1. SrPdAl₂ [Cmcm, No. 63]: r²SCAN elastic shear modulus 34.6 GPa, Young's modulus 86.3 GPa, Poisson's ratio ν 0.25, crystal density 4.57 g/cm^3, bulk modulus of elasticity 54.2 GPa, universal anisotropy index A^U 0.66
2. Rb₂Sb₂Se₃S [P1, No. 1]: r²SCAN+rVV10 elastic shear modulus 6.3 GPa, Young's modulus 16.6 GPa, Poisson's ratio ν 0.32, crystal density 4.13 g/cm^3, bulk modulus of elasticity 13.2 GPa, universal anisotropy index A^U 8.8
3. Sr2CaLaTe4 [P2/m]: r²SCAN+rVV10 elastic shear modulus 25.6 GPa, Young's modulus 64.1 GPa, Poisson's ratio ν 0.25, crystal density 5.17 g/cm^3, bulk modulus of elasticity 43.3 GPa, universal anisotropy index A^U 1.6
4. Sc₄PdCu₂Ag [R3̄m, No. 166]: r²SCAN elastic shear modulus 37.0 GPa, Young's modulus 98.8 GPa, Poisson's ratio ν 0.34, crystal density 6.02 g/cm^3, bulk modulus of elasticity 100 GPa, universal anisotropy index A^U 0.16
5. Ca₄In₃ [R3̄, No. 148]: r²SCAN elastic shear modulus 21.8 GPa, Young's modulus 54.0 GPa, Poisson's ratio ν 0.24, crystal density 4.05 g/cm^3, bulk modulus of elasticity 34.7 GPa, universal anisotropy index A^U 0.98
6. V2FePt3 [Cmmm]: r²SCAN elastic shear modulus 116 GPa, Young's modulus 294 GPa, Poisson's ratio ν 0.27, crystal density 14.5 g/cm^3, bulk modulus of elasticity 213 GPa, universal anisotropy index A^U 0.96
7. NbPdSi [Pnma, No. 62]: r²SCAN elastic shear modulus 89.2 GPa, Young's modulus 234 GPa, Poisson's ratio ν 0.31, crystal density 8.36 g/cm^3, bulk modulus of elasticity 208 GPa, universal anisotropy index A^U 0.46
8. La₂AgAuSn₂ [P3m1, No. 156]: r²SCAN elastic shear modulus 36.6 GPa, Young's modulus 93.6 GPa, Poisson's ratio ν 0.28, crystal density 8.55 g/cm^3, bulk modulus of elasticity 65.7 GPa, universal anisotropy index A^U 0.67
9. Sr2Cu3Al6 [P-62m]: r²SCAN elastic shear modulus 37.9 GPa, Young's modulus 95.5 GPa, Poisson's ratio ν 0.26, crystal density 4.01 g/cm^3, bulk modulus of elasticity 65.7 GPa, universal anisotropy index A^U 0.11
10. AgMgCrF6 [P-31c]: r²SCAN+U elastic shear modulus 18.9 GPa, Young's modulus 51.1 GPa, Poisson's ratio ν 0.35, crystal density 4.08 g/cm^3, bulk modulus of elasticity 50.8 GPa, universal anisotropy index A^U 1.1
11. zinc-blende indium(III) arsenide: r²SCAN+rVV10 elastic shear modulus 28.6 GPa, Young's modulus 74.0 GPa, Poisson's ratio ν 0.29, crystal density 5.60 g/cm^3, bulk modulus of elasticity 60.0 GPa, universal anisotropy index A^U 0.70; vs experiment: shear modulus = 29.5 GPa (isotropic average of measured elastic constants), Young's modulus = 76 GPa (polycrystal), Poisson's ratio = 0.3, density = 5.66 g/cm³ (300 K), bulk modulus = 60 GPa (zincblende)
12. MnPdPtCu [F4̄3m, No. 216]: r²SCAN elastic shear modulus 42.6 GPa, Young's modulus 118 GPa, Poisson's ratio ν 0.39, crystal density 12.4 g/cm^3, bulk modulus of elasticity 173 GPa, universal anisotropy index A^U 13